First-principles data

At the PET-MAD-S 1.6 (machine-learned potential) level, AgGa (space group Pm-3m) (on the lattice of IrGa) (remark: without LO-TO splitting) shows a highest-frequency Γ mode without LO–TO splitting of 206 cm-1.
According to rigid-ion Morse (force field), ordered Sn0.5Ge0.5O2 (space group Cmmm, no. 65) ((001) in-plane biaxial strain of +2%) (remark: without LO-TO splitting) has a highest-frequency Γ mode without LO–TO splitting of 872 cm-1.
At the GGA-PBE level, ordered PbS0.5Se0.5 (space group R-3m, no. 166) (biaxially strained by +3% in the (11-20) plane, cell otherwise fixed) (remark: without LO-TO splitting) shows a highest-frequency Γ mode without LO–TO splitting of 170 cm-1.
According to MACE-MPA-0 (machine-learned potential), scandium aluminate (space group R3c, no. 161) (remark: without LO-TO splitting) has a highest-frequency Γ mode without LO–TO splitting of 694 cm-1.
According to GGA-PBEsol, ordered Al0.75In0.25 (space group I4/mmm, no. 139) ((001) in-plane biaxial strain of -2%) (remark: doubtful: the k-mesh, or the interpolation on it, may be too coarse; without LO-TO splitting) has a highest-frequency Γ mode without LO–TO splitting of 246 cm-1.
According to PET-MAD-S 1.6 (machine-learned potential), SnPbTl2I6 (space group P4/mmm, no. 123) (remark: without LO-TO splitting) has a highest-frequency Γ mode without LO–TO splitting of 128 cm-1.
As measured, unstrained AlP (zincblende, F-43m) has a zone-centre TO phonon of 54.5 meV. According to DFT-LDA, AlP (space group F-43m) (on the lattice of AlAs) (remark: without LO-TO splitting) has a highest-frequency Γ mode without LO–TO splitting of 385 cm-1.
Experiment gives SiO2 (P41212) a highest zone-centre phonon of 1196 cm⁻¹ (powder, infrared spectroscopy). At the GGA-PBE level, α-cristobalite SiO2 (space group P41212) (remark: without LO-TO splitting) shows a highest-frequency Γ mode without LO–TO splitting of 1173 cm-1.
At the PET-OMat-S (machine-learned potential) level, Ni6PtFe (space group Cmcm, no. 63) (remark: without LO-TO splitting) shows a highest-frequency Γ mode without LO–TO splitting of 272 cm-1.
According to PET-OMat-S (machine-learned potential), Mo3ZrN4 (space group Cmmm, no. 65) (remark: without LO-TO splitting) has a highest-frequency Γ mode without LO–TO splitting of 559 cm-1.
According to PET-MAD-S 1.6 (machine-learned potential), CsCl-type ruthenium monosilicide (biaxially strained by +3% in the (110) plane, cell otherwise fixed) (remark: without LO-TO splitting) has a highest-frequency Γ mode without LO–TO splitting of 226 cm-1.
At the WC level, NiAs-type nickel selenide (at 3 gigapascals) (remark: without LO-TO splitting) shows a highest-frequency Γ mode without LO–TO splitting of 219 cm-1.
At the PET-OMat-S (machine-learned potential) level, SnSi5C6 (space group P3m1, no. 156) (remark: without LO-TO splitting) shows a highest-frequency Γ mode without LO–TO splitting of 913 cm-1.
At the r²SCAN level, Li2MgZrO4 (space group I-4m2) (remark: without LO-TO splitting) shows a highest-frequency Γ mode without LO–TO splitting of 546 cm-1.
At the SevenNet-0 (machine-learned potential) level, AgLiO (space group P-42m, no. 111) (remark: without LO-TO splitting) shows a highest-frequency Γ mode without LO–TO splitting of 712 cm-1.
Experiment gives Si3N4 (P63/m) a highest zone-centre phonon of 1047 cm⁻¹ (Raman). According to GGA-PBEsol, β-silicon nitride (initial structure: P63) (remark: without LO-TO splitting) has a highest-frequency Γ mode without LO–TO splitting of 1043 cm-1.